Computed values

According to PBE0+SOC, tetragonal B3 P2 Sb1 (space group P-4m2) has a computed direct band gap of 1.410 eV.
According to evGW@r²SCAN, monoclinic Br1 H1 I1 Na1 (space group Pm) has a computed direct band gap of 6.858 eV.
At the HISS level, monoclinic Ag1 Ga1 Hg2 S2 Se2 (space group Cm) (on the lattice of AgHg2InSe2S2) shows a computed direct band gap of 0.975 eV.
At the r²SCAN level, Ti2Rh2SbAs (space group P-4m2) shows a computed direct band gap of 0.947 eV.
According to HSE06, hexagonal Be1 S1 Te2 Zn2 (space group P63mc) has a computed direct band gap of 1.468 eV.
At the r²SCAN level, Cd3ZnSe4 (space group P3m1) shows a computed direct band gap of 1.138 eV.
According to LDA, ScAlO3 (space group P21/m) (+3% biaxial strain in the (100) plane, other dimensions held) has a computed direct band gap of 4.932 eV.
At the LDA level, tetragonal silicon(IV) sulfide (+1.6% biaxial strain in the (001) plane) shows a computed direct band gap of 2.559 eV.
According to DD-PBE0, cubic K1 O1 Rb1 (space group F-43m) has a computed direct band gap of 4.470 eV and a median optical excitation energy of 10.12 eV.
Measurements on Al2 Ga1 N3 (alloy, P63mc) find a band gap of 4.87 eV (film, optical transmittance and reflectance). At the PBEsol level, trigonal Al2 Ga1 N3 (space group P3m1) (-2% biaxial strain in the (0001) plane) shows a computed direct band gap of 3.020 eV.
According to mBJ, orthorhombic Hf1 O4 Sn1 (space group Cmmm) has a computed direct band gap of 3.976 eV.
At the HSE06 level, ScInAl2N4 (space group R-3m) (at 2.5 GPa) shows a computed direct band gap of 3.621 eV.
As measured, unstrained MgSiO3 (enstatite, Pbca) has a band gap of 8.8 eV (300 K, normal-incidence specular reflectance). At the HSE06 level, monoclinic magnesium metasilicate (space group C2/m) (+1.6% biaxial strain in the (001) plane) shows a computed direct band gap of 6.585 eV.
According to LC-ωPBE+SOC, monoclinic Pb1 Sn1 Te3 Tl2 (space group Cm) (remark: doubtful: it relaxed to a cell whose proportions differ from the given one's by over 8%) has a computed direct band gap of 4.375 eV.
According to WC, trigonal La1 Li1 Se2 (space group P-3m1) has a computed direct band gap of 1.850 eV.
At the HISS level, Ir4P4Te3S (space group R3) (+3% biaxial strain in the (0001) plane, other dimensions held) shows a computed direct band gap of 2.610 eV, an energy difference ΔE with respect to the unstrained lattice of 38.19 meV per atom and an average in-plane stress (σxx + σyy)/2 (tensile > 0) of 10.85 GPa.
At the r²SCAN level, BaCaHf2O6 (space group Imm2) (on the lattice of SrCaHf2O6) shows a computed direct band gap of 4.713 eV.
Measurements on unstrained WSe2 (P63/mmc) find a smallest direct gap of 1.69 eV (0 K, reflectance of the A exciton). According to LDA, 2H-tungsten(IV) selenide (+1% uniaxial strain along [11-20], other dimensions held) has a computed direct band gap of 1.424 eV.
Experiment gives unstrained AgAlSe2 (I-42d) a band gap of 2.55 eV. According to TASK, trigonal silver aluminium diselenide (space group P3m1) (+1% uniaxial strain along [1-100]) has a computed direct band gap of 2.446 eV.
According to revTPSS, orthorhombic In1 N4 Sc3 (space group Pmmm) has a computed direct band gap of 0.731 eV.
According to HSE06+D3(BJ), trigonal Hf1 S4 Zr1 (space group P-3m1) (+2.25% biaxial strain in the (0001) plane, other dimensions held) has a computed direct band gap of 2.310 eV.
At the LDA level, CsIBr2 (space group P63/mmc) shows a computed direct band gap of 1.991 eV.
At the GW (G0W0 from r²SCAN) level, orthorhombic Al1 H1 I1 (space group Immm) (on the lattice of InHI) shows a computed direct band gap of 2.597 eV.
According to LMBJ, monoclinic Cd1 Mg3 S2 Te2 (space group Pm) (-1.5% biaxial strain in the (001) plane) has a computed direct band gap of 2.095 eV.